DFT results

## InGe$_2$TaTe$_8$ in Cm, uniaxial strain ∥ [010]: +1.5%
rev-vdW-DF2 results
cell volume per atom: 31.0 Å³/atom

## Ag-Cu-Au-Sn compound AgCu$_3$Au$_2$Sn$_2$ in Amm2
PBE results
cell volume per atom: 17.4 Å³/atom

## rhombohedral Cr$_2$Se$_3$
PBE results
largest atomic spin magnetic moment: 2.886 Bohr magnetons
lab value: ordered moment 2.6 μB (for Cr, 6.5 K, quoted from the magnetic structure study of Adachi et al.)

## Zr$_2$TiSiO$_8$ in I-4m2
revPBE results
hole effective mass (harmonic mean over directions): 3.831 m_e

## lead zirconium oxide (PbZrO$_3$) in P4mm
rVV10 results
cell volume per atom: 15.0 Å³/atom
lab value: PbZrO3 (Pbam): volume 14.27 Å³/atom (100 K, diffraction)

## LaYAlGaO6 in R3, +1.5% biaxial strain in the (0001) plane
PBE results
cell parameter a: 5.538 angstrom
c: 13.11 angstrom
theoretical density: 6.014 g/cm³
average nearest-neighbor distance: 2.029 angstrom
shortest La–neighbor distance in the first coordination shell: 2.401 angstrom
largest La–ligand distance in the first coordination shell: 2.401 angstrom

## Sn$_2$SSe in Pmm2, -2% biaxial strain parallel to (001)
PBE results
largest Sn–ligand distance in the first coordination shell: 3.254 angstrom
lattice strain Δd/d$_0$ of the (001) planes: 1.842 %

## Ga$_3$AlN$_2$As$_2$ in Cmm2
PBEsol results
ΔH$_f$: -0.26 eV atom⁻¹

## BaHI in P4/nmm
PBE results
cell volume per atom: 30.2 Å³/atom
lab value: volume 30.56 Å³/atom (diffraction)

## platinum lithium silicide (PtLiSi) in F-43m, +3% biaxial strain parallel to (001)
r2SCAN results
electronic density of states near the Fermi level (within about 0.2 eV): 0.427 states/eV per atom
average Fermi velocity: 8.520 10⁵ m/s
elastic strain energy: 9.489 meV atom⁻¹
average in-plane stress (σ$_{xx}$ + σ$_{yy}$)/2 (tensile > 0): 3.509 GPa

## Au-Cu-Sn compound Au$_3$Cu$_3$Sn$_2$ in R-3m
PW91 results
ΔH$_f$: 0.06 eV atom⁻¹

## C in Fd-3m, +2% biaxial strain in the (110) plane
PBE results
elastic strain energy: 15.83 meV atom⁻¹
average in-plane stress (σ$_{xx}$ + σ$_{yy}$)/2 (tensile > 0): 22.36 GPa

## SnSiO$_4$ in Cmmm, +3% biaxial strain parallel to (001)
GW (G0W0 from LDA) results
calculated energy band gap: 3.73 eV

## HfNbO4 in P-4m2, -2% biaxial strain in the (001) plane
PET-MAD-S 1.6 (machine-learned potential) results
cell volume per atom: 10.5 Å³/atom

## Pd$_3$Co$_3$GeSi$_2$ in P-6
PBEsol results
net spin moment: 0.20 μ_B/atom

## silver tantalum niobium oxide (Ag$_2$TaNbO$_6$) in R3
MACE-MPA-0 (machine-learned potential) results
cell volume per atom: 14.3 Å³/atom